First-principles data

Task: estimate the PBEsol result for GdGa2AlO6 (R3) (+0.75% axial strain in the [0001] direction).
Answer: unit cell dimension a 5.134 Å, c lattice constant 13.65 Å, D_calc 6.709 g/cm³, mean nearest-neighbor separation 1.947 Å, shortest Gd–neighbor distance in the first coordination shell 2.202 Å and longest Gd–neighbour distance in the first coordination sphere 2.472 Å

Task: estimate the PBE+U result for Sr2Mg2MnF10 (C2/m).
Answer: unit cell dimension a 18.22 Å, length of lattice vector b 5.917 Å, c lattice constant 7.866 Å and β (conventional cell) 109.5 deg

Task: estimate the PBEsol result for AgIn3 (I4/mmm) (-2% biaxial strain parallel to (001)).
Answer: unit cell dimension a 4.410 Å, c lattice constant 9.032 Å, D_calc 8.552 g/cm³, mean nearest-neighbor separation 3.118 Å, shortest Ag–neighbor distance in the first coordination shell 3.118 Å and longest Ag–neighbour distance in the first coordination sphere 3.156 Å

Q: What does PBEsol give for FePtNi6 (Fm-3m) (-1.5% uniaxial strain along [111])?
A: The unit cell dimension a is 7.083 Å, the D_calc is 11.28 g/cm³, the mean nearest-neighbor separation is 2.488 Å, the shortest Ni–neighbor distance in the first coordination shell is 2.488 Å, the longest Ni–neighbour distance in the first coordination sphere is 2.520 Å and the ⟨ε⊥⟩ is 0.383 %.

Q: What does PBEsol give for HfCo5NiGe6 (Cmm2) (+1.5% axial strain in the [100] direction)?
A: The unit cell dimension a is 5.079 Å, the length of lattice vector b is 8.575 Å, the c lattice constant is 7.680 Å, the D_calc is 9.608 g/cm³, the mean nearest-neighbor separation is 2.423 Å and the shortest Ge–neighbor distance in the first coordination shell is 2.391 Å.

Task: estimate the PBEsol result for Pb2ZrNbO6 (P4mm) (at 7.5 GPa).
Answer: unit cell dimension a 5.720 Å, c lattice constant 4.043 Å, D_calc 8.717 g/cm³, mean nearest-neighbor separation 2.124 Å and mean Nb-site bond distance (CN = 6) 1.993 Å

Q: What does PBE give for ReSTe (F-43m)?
A: The unit cell dimension a is 10.18 Å, the D_calc is 8.704 g/cm³ and the mean nearest-neighbor separation is 2.508 Å.
Measurements on it find a = 10.044 Å (296 K, diffraction).

Q: What does PBEsol give for SiSe2 (C2)?
A: The unit cell dimension a is 8.701 Å, the length of lattice vector b is 10.07 Å, the c lattice constant is 8.534 Å, the D_calc is 3.358 g/cm³, the mean nearest-neighbor separation is 2.293 Å and the β (conventional cell) is 100.3 deg.
Experiment gives SiSe2 (Ibam) a density of 3.65 g/cm³.

Task: estimate the PBEsol result for KLaZr2O6 (Pmm2).
Answer: unit cell dimension a 4.084 Å, length of lattice vector b 8.282 Å, c lattice constant 4.122 Å, D_calc 5.436 g/cm³, mean nearest-neighbor separation 2.174 Å and shortest K–neighbor distance in the first coordination shell 2.854 Å

Task: estimate the PBEsol result for Cu2NiSn (Amm2) (+2.4% axial strain in the [010] direction).
Answer: unit cell dimension a 4.223 Å, length of lattice vector b 5.563 Å, c lattice constant 9.118 Å, D_calc 9.441 g/cm³, mean nearest-neighbor separation 2.561 Å and shortest Cu–neighbor distance in the first coordination shell 2.505 Å

Q: What does PBE give for Ta3W2Ru5 (P2/m) (at 12 GPa)?
A: The unit cell dimension a is 6.870 Å, the length of lattice vector b is 2.956 Å, the c lattice constant is 7.448 Å, the D_calc is 15.69 g/cm³, the mean nearest-neighbor separation is 2.609 Å and the shortest W–neighbor distance in the first coordination shell is 2.609 Å.

Q: What does PBEsol give for TiNiSi4 (P2/c) (at 5 GPa)?
A: The unit cell dimension a is 5.642 Å, the length of lattice vector b is 4.493 Å, the c lattice constant is 5.967 Å, the D_calc is 4.811 g/cm³, the mean nearest-neighbor separation is 2.413 Å and the shortest Ti–neighbor distance in the first coordination shell is 2.548 Å.

Q: What does PBE give for Nb2CSi (R-3m)?
A: The unit cell dimension a is 3.179 Å, the c lattice constant is 19.54 Å, the D_calc is 6.578 g/cm³, the mean nearest-neighbor separation is 2.331 Å, the shortest Si–neighbor distance in the first coordination shell is 2.769 Å and the longest Si–neighbour distance in the first coordination sphere is 2.769 Å.

Task: estimate the PBE result for CaVS3 (P4mm) (FM state).
Answer: unit cell dimension a 4.447 Å, c lattice constant 5.719 Å, D_calc 2.749 g/cm³ and mean nearest-neighbor separation 2.371 Å

Task: estimate the PBE+U result for Pb5TiV4O15 (Cmm2).
Answer: unit cell dimension a 5.423 Å, length of lattice vector b 27.11 Å and c lattice constant 4.907 Å

Q: What does PBE give for LuV6Si6 (P6/mmm)?
A: The unit cell dimension a is 5.141 Å and the c lattice constant is 8.244 Å.